Calculated properties

Calculations on orthorhombic ordered CsBaCl1.5I1.5 (Pmmm, no. 47) (at the lattice parameters of Cs2Pb2Cl3I3) with r2SCAN yield a computed Eg of 4.29 eV.
With AM05, we obtain for Fe3Co2Ni (P4/mmm) a cell volume per atom of 10.9 A^3/atom.
Calculations on tetragonal CuSiP2 (I-42d, no. 122) (+2.4% biaxial (001) strain at constant perpendicular cell length) with PBE yield an electronic density of states near the Fermi level (within about 0.2 eV) of 0.587 states/eV per atom and a ⟨σ∥⟩ (tension positive) of 4.240 GPa.
With CHGNet 0.3.0+D3(BJ) (machine-learned potential), we obtain for polar orthorhombic hafnium oxide (Pca21, no. 29) (+1% axial strain in the [100] direction) an energy relative to the unstrained structure of 0.867 meV/atom and a σ_uniaxial (tensile > 0) of 2.331 GPa.
Calculations on tetragonal strontium bromide (SrBr2) (P42/mnm, no. 136) with PBE yield a computed smallest valence-to-conduction band gap at the same k-point of 4.480 eV.
With LDA, we obtain for Ge4SnC3 (P3m1) (+1% biaxial strain in the (0001) plane) a cell volume per atom of 15.2 A^3/atom.
Calculations on orthorhombic titanium orthosilicate (TiSiO4) (Pnc2, no. 30) ((001) biaxial strain, ε = -3%) with rigid-ion Morse (force field) (remark: doubtful: it relaxed to a cell whose proportions differ from the given one's by over 8%) yield an energy relative to the unstrained structure of 27.48 meV/atom and a ⟨σ∥⟩ (tension positive) of -15.02 GPa.
With PBE, we obtain for GeSiO4 (C2221) a conduction-band effective mass of 0.54 m₀.
With SCAN, we obtain for orthorhombic ordered Si0.5Sn0.5 (Pmma, no. 51) ((001) biaxial strain, ε = -2.4%) (remark: without LO-TO splitting) a highest optical phonon frequency at Γ of 444 cm⁻¹.
With PBEsol, we obtain for orthorhombic Al4NAs3 (Amm2, no. 38) a calculated density of 3.762 g/cc, a mean nearest-neighbour distance of 2.187 Å, a lattice parameter along the a axis of 3.768 Å, a b lattice parameter of 7.629 Å, a unit-cell edge length c of 10.64 Å and a mean distance between the nitrogen site and the 4 closest atoms of 2.058 Å.
With PBE+U, we obtain for orthorhombic Sr3CrMnO7 (Aea2, no. 41) a lattice parameter along the a axis of 5.478 Å, a b lattice parameter of 5.478 Å and a unit-cell edge length c of 20.22 Å.
With PBEsol+D3(BJ), we obtain for monoclinic ordered Cd0.25Zn0.75S0.875Se0.125 (Cm, no. 8) a ΔHf of -0.74 eV atom⁻¹.
Calculations on kesterite CZTSe with MACE-MPA-0 (machine-learned potential) yield a cell volume per atom of 23.9 A^3/atom. Experiment gives Cu2ZnSnSe4 (I-42m) a volume of 22.93 Å³/atom (diffraction).
With PBEsol, we obtain for Sc2RuFeO6 (R3) a cell volume per atom of 10.8 A^3/atom.
With revPBE, we obtain for tetragonal AuTlTe2 (I-4m2, no. 119) ((001) biaxial strain, ε = -0.75%) (remark: doubtful: the average over energy may be far from the value at the Fermi level itself, and can even change the other way) an electronic density of states near the Fermi level (within about 0.2 eV) of 0.486 states/eV per atom.
Calculations on a freestanding sheet of tungsten diselenide (WSe2) (at the lattice parameters of WS2) with PBE yield an EA of 3.39 eV.
Calculations on monoclinic ordered Ga0.25Al0.75N (Pm, no. 6) ((010) biaxial strain, ε = +1%) with r2SCAN yield a lowest optical phonon frequency at Γ (imaginary shown as negative) of 179.5 cm⁻¹, a ⟨ε∞⟩ of 4.505 and a direction-averaged n(0) of 2.123.
Calculations on orthorhombic ordered Hf0.25Ti0.75Si (Pmn21, no. 31) (Pmn21-type order, 20% pairs of dissimilar atoms) with PBEsol (remark: doubtful: it includes the strain energy of another functional's geometry) yield a ΔHf of -0.85 eV atom⁻¹.
With Tersoff (force field), we obtain for ZnO (F-43m) a cell volume per atom of 11.8 A^3/atom. In the lab, ZnO (P63mc) shows a volume of 11.80 Å³/atom (diffraction).
With HSE06@PBE, we obtain for trigonal YGe2SbTe5 (P3m1, no. 156) a computed Eg of 0.75 eV.
With PBEsol, we obtain for orthorhombic Cu3Ag3Sn2 (Pmm2, no. 25) a computed Eg of 0.00 eV.
Calculations on HfSnP2I2 (Pm) with optB88-vdW yield an electronic density of states near the Fermi level (within about 0.2 eV) of 0.367 states/eV per atom.
With PBE, we obtain for Sc2Ni12P7 (P-6) a cell volume per atom of 11.9 A^3/atom. Experiment gives it a volume of 12.20 Å³/atom (295 K, diffraction).
Calculations on rhombohedral ordered Mg0.5Zn0.5O (R3m, no. 160) (under 2 GPa pressure) with PBEsol yield a cell volume per atom of 11.7 A^3/atom.